Computed values

hafnium titanium tantalum oxide HfTi₂TaO₈ (Imm2, No. 44), with the lattice vectors of HfTi₂VO₈ / HSE06 / highest spin moment of any atom 0.692 μ_B
Li₂MnSeO₆ (Pnn2, No. 34) / PBE+U / highest spin moment of any atom 3.110 μ_B
γ-LiV₂O₅ / GGA-PBEsol (remark: doubtful: two programs disagree under PBEsol) / highest spin moment of any atom 0.799 μ_B
magnesium manganese oxide Mg₄MnO₅ (R3̄m, No. 166) / MS2 / highest spin moment of any atom 4.482 μ_B
cobalt nickel cadmium nitride Co₃Ni₃Cd₂N₂ (P4mm, No. 99) / HSE06 / highest spin moment of any atom 1.666 μ_B
BaMnO3 (P63cm) / GGA-PBEsol / highest spin moment of any atom 2.701 μ_B; vs experiment: ordered moment = 1.31 μB (for Mn, at 1.7 K, by neutron diffraction, on a powder)
CuNiAs2O7 (P21) / PBE+U / highest spin moment of any atom 1.800 μ_B
lanthanum ruthenium aluminum oxide La₂RuAlO₆ (P4/mmm, No. 123) / HSE03 / highest spin moment of any atom 0.764 μ_B
calcium nickel vanadium oxide CaNiV₃O₈ (R3̄m, No. 166) / r²SCAN / highest spin moment of any atom 1.630 μ_B
CrI2 (P21), +3% biaxial strain in the (010) plane / PBE+D3(BJ) / highest spin moment of any atom 3.637 μ_B / total energy per atom referenced to zero strain 8.685 meV/atom / average in-plane stress (tensile positive) 1.460 GPa; vs experiment: unstrained CrI2 (Cmc21): ordered moment = 2.95 μB (for Cr, 8 K, time-of-flight neutron powder diffraction)
hexagonal GdCl₃, ε_[0001] = +1%, uniaxial / GGA-PBEsol / highest spin moment of any atom 6.792 μ_B / total energy per atom referenced to zero strain 0.276 meV/atom / uniaxial tensile stress (negative in compression) 0.383 GPa
perovskite LuCrO₃, 6 GPa / r²SCAN (remark: not the ground state) / highest spin moment of any atom 2.353 μ_B; vs experiment: LuCrO3 (Pnma): ordered moment = 2.76 μB (for Cr, at 1.5 K, by neutron diffraction, on a powder)
hafnium titanium vanadium oxide HfTi₂VO₈ (Pmmm, No. 47), ε_[001] = +2%, uniaxial / GGA-PBE / highest spin moment of any atom 0.993 μ_B / total energy per atom referenced to zero strain 4.675 meV/atom / uniaxial tensile stress (negative in compression) 6.663 GPa
Eu3CoTa2O9 (P-3m1) / PBE+U / highest spin moment of any atom 6.730 μ_B
CaNdZnTaO₆ (F4̄3m, No. 216), with the lattice vectors of SrNdZnTaO₆ / GGA-PBE / highest spin moment of any atom 2.978 μ_B
chromium tin niobium oxide CrSnNbO₆ (R3, No. 146) / PBE+U / highest spin moment of any atom 1.220 μ_B
lithium nickel tungsten oxide Li₂NiW₂O₈ (P1̄, No. 2) / SCAN / highest spin moment of any atom 1.671 μ_B; vs experiment: ordered moment = 1.8 μB (for Ni, at 1.5 K, by neutron diffraction, on a powder)
intermetallic CoCu₃ (Cmmm, No. 65), (001) in-plane biaxial strain of +3% / GGA-PBEsol / highest spin moment of any atom 1.393 μ_B / total energy per atom referenced to zero strain 19.36 meV/atom / average in-plane stress (tensile positive) 9.182 GPa
CrCl3, sheet, +1% biaxial strain in its plane / HSE06 / highest spin moment of any atom 2.994 μ_B
neodymium cobalt oxide Nd₂CoO₄ (I4/mmm, No. 139) / GGA-PBE / highest spin moment of any atom 2.978 μ_B
Ti3VO8 (Cmmm), started as Cmmm (form 1) / HSE06 / highest spin moment of any atom 0.790 μ_B
bismuth manganese vanadium oxide BiMn₂VO₇ (Cm, No. 8), (001) in-plane biaxial strain of +2% / GGA-PBE / highest spin moment of any atom 3.620 μ_B / total energy per atom referenced to zero strain 6.688 meV/atom / average in-plane stress (tensile positive) 4.395 GPa
barium chromium sulfide BaCrS₂ (P4/nmm, No. 129) / GGA-PBE / highest spin moment of any atom 3.387 μ_B
Y3Co13B2 (P6/mmm) / GGA-PBE / highest spin moment of any atom 1.550 μ_B